formula & symmetry & case & method & remark & result & measured \\
\hline
RuCoCuAl$_{3}$ (010) & No. 38 & 4.1-Å-thick slab & GGA-PBEsol & - & magnetic moment per atom 0.05 Bohr magnetons per atom & - \\
NiRu$_{3}$GeSi & No. 31 & - & MACE-MPA-0 (machine-learned potential) & - & Hill shear modulus 75.72 GPa; modulus of elasticity (Hill average) 205.3 GPa; max. Γ phonon freq. (computed cell) 313.0 1/cm; ΔE$_{mix}$ vs. Pmn21 Ni$_{4}$GeSi and Pmn21 Ru$_{4}$GeSi 6.738 meV per atom & - \\
AuAl & P21/m & (100) surface, 19.1 Å film & GGA-PBE & - & surface energy σ 1.12 J m⁻² & - \\
Ge$_{3}$CSi$_{12}$ & No. 119 & - & GGA-PBE & doubtful: it includes the strain energy of another functional's geometry & ΔE$_{mix}$ vs. P$\bar{4}$m2 GeSi$_{3}$ and P$\bar{4}$m2 CSi$_{3}$ 66.02 meV per atom & - \\
ZnO & F-43m & - & SevenNet-0 (machine-learned potential) & - & B$_{0}$ 129 GPa & ZnO (P63mc): bulk modulus = 143 GPa \\
r-BN & R3m & - & r2SCAN+rVV10 & - & reciprocal of the direction-averaged inverse hole effective mass 0.937 mₑ & - \\
rutile GeO$_{2}$ (100) & No. 136 & 4.4-Å-thick slab & HSE03 & - & ionization potential (IP) 9.72 eV & - \\
Ga$_{3}$PAs$_{2}$ (11$\bar{2}$0) & No. 156 & 5.9-Å-thick slab & PBE0@PBE & - & ionization potential (IP) 5.87 eV & - \\
MoVSTe$_{3}$ & No. 156 & neutral Mo vacancy (Vac$_{Mo}$), cell size N$_{atoms}$ = 24 & PBE+D3(BJ) & - & density of states within about 0.4 eV of the Fermi energy 0.594 states/eV per atom; degree of spin polarisation around E$_{F}$ -12.45 %; net magnetic moment of the simulation cell (spin only) 2.392 μB; largest atomic spin magnetic moment 0.563 μB & - \\
TiIrSi$_{2}$ & No. 26 & - & PET-OMAD-S (machine-learned potential) & - & formation energy -0.57 eV per atom & - \\
In$_{3}$Al$_{2}$As$_{2}$Sb$_{3}$ & No. 44 & - & GGA-PBE & without LO-TO splitting & maximum zone-center phonon frequency (no LO-TO splitting) 316 1/cm & - \\
Ge$_{2}$Si$_{3}$ (001) & No. 12 & 16.1 Å film with H-terminated surfaces & HSE06@PBE & - & CBM depth below vacuum 3.46 eV & - \\
wurtzite MgO (10$\bar{1}$0) & No. 186 & 5.7-Å-thick slab & GGA-PBE & - & CBM depth below vacuum 2.57 eV & MgO (Fm-3m): electron affinity = 1 eV \\
3C-Ag & - & - & GGA-PBEsol & - & average volume per atom 16.6 Å³ per atom & volume = 17.06 Å³/atom (diffraction) \\
WSiC$_{2}$ & No. 186 & Bi incorporated on the Si sublattice (BiSi), with 12.5% bismuth & DFT-LDA & - & unit-cell edge length a 3.098 Å; c lattice constant 11.28 Å; average distance from the dopant site to its 4 nearest neighbors 2.252 Å; relative variation of the volume per atom 3.529 % & - \\
ZrTi$_{3}$O$_{8}$ (010) & No. 65 & 9.8-Å-thick slab & DFT-LDA & - & CBM depth below vacuum 5.79 eV & - \\
Ni3C & R-3c & Mn substituting for Ni, 1 in 24 & GGA-PBEsol & - & density of states within about 0.4 eV of the Fermi energy 0.612 states/eV per atom; degree of spin polarisation around E$_{F}$ -2.02 %; net magnetic moment of the simulation cell (spin only) 2.3 μB & - \\
CoAgAl$_{4}$ (11$\bar{2}$0) & No. 166 & 8.3-Å-thick slab & SevenNet-l3i5 (machine-learned potential) & - & surface energy σ 1.14 J m⁻² & - \\
L10 NiPt & P4/mmm & - & WC & - & density of states within about 0.2 eV of the Fermi energy 1.471 states/eV per atom; average Fermi velocity 3.286 10⁵ m/s; degree of spin polarisation around E$_{F}$ -51.04 %; largest atomic spin magnetic moment 0.745 μB & Ni0.5Pt0.5 (alloy, Fm-3m): ordered moment = 0.28 μB (for Ni, magnetic diffuse neutron scattering) \\
Be$_{4}$SeS$_{3}$ & No. 215 & - & r²SCAN & - & average electronic part of the relative permittivity 5.106; n$_{∞}$ (orientational average) 2.260; double refraction (n$_{e}$ − n$_{o}$) 0.000 & - \\
InBr$_{3}$ & No. 12 & - & LAK & - & calculated band-gap energy 3.38 eV & - \\
TaMo & - & (010) film, about 9 Å thick ({110} on the underlying cubic axes), with W for the outermost Ta & DFT-LDA & - & density of states within about 0.2 eV of the Fermi energy 0.762 states/eV per atom & - \\
WZ GaAs (11$\bar{2}$0) & - & 10.0-Å-thick slab & GGA-PBEsol & - & surface energy σ 0.61 J m⁻² & GaAs (zinc-blende, F-43m): surface energy = 0.86 J/m² ((110) face) \\
AgCu$_{5}$Sn$_{2}$ & No. 25 & - & DFT-LDA & doubtful: it includes the strain energy of another functional's geometry & formation energy 0.06 eV per atom & - \\